| formula | space group | system | method | remark | electron affinity [eV] | measured |
|---|---|---|---|---|---|---|
| Sb2SSeTe | R3m, No. 160 | free-standing 2D crystal, layer count 2 | HSE06@PBE | doubtful | 5.39 | - |
| CdZn4S4Se | R3m | (11-20) surface, 7.8 Å film | DFT (PBE) | - | 3.79 | - |
| YNbO4 | P2/c | (001) surface, 10.6 Å film | DFT-LDA | - | 4.11 | - |
| In3P2As(010) surface | Imm2, No. 44 | film thickness 19.2 Å | MS2 | - | 4.32 | - |
| Bi4TeS5 | - | free-standing 2D crystal | r2SCAN meta-GGA | - | 5.22 | - |
| tetragonal germanium disulfide(110) surface | I-42d, No. 122 | film thickness 7.9 Å | DFT (PBEsol) | - | 4.68 | - |
| Ga2AlP3(100) surface | Imm2, No. 44 | film thickness 7.7 Å | DFT (PBE) | - | 4.13 | - |
| AlNO4(100) surface | I-4, No. 82 | film thickness 4.6 Å | PBE0@PBE | - | 3.64 | - |
| wurtzite gallium nitride(10-10) surface | - | film thickness 5.5 Å | DFT (PBEsol) | - | 3.87 | electron affinity 4.06 eV ((10-10) face, scanning tunnelling spectroscopy in vacuum) |
| SrMg2N2(11-20) surface | P-3m1, No. 164 | film thickness 3.6 Å | DFT (PBEsol) | - | 1.96 | - |
| magnesium metasilicate(100) surface | C2/m, No. 12 | film thickness 12.3 Å | DFT (PBEsol) | - | 3.23 | - |
| Mo3WSe6Te2 | - | free-standing 2D crystal | DFT (PBE) | doubtful | 3.66 | - |
| YSc2In2N5(010) surface | Imm2, No. 44 | film thickness 9.2 Å | PW91 | - | 2.94 | - |
| NbSnS3Se | Cm, No. 8 | free-standing 2D crystal, number of layers: 1 | rVV10 | - | 5.63 | - |
| Pt3SSe5 | R3, No. 146 | free-standing 2D crystal, layer count 2 | PBE+D3(BJ) | doubtful | 4.75 | - |
| Sn2GeSi(11-20) surface | R3m, No. 160 | 8.6 Å slab, dangling bonds saturated with H | HSE06 hybrid DFT | - | 3.31 | - |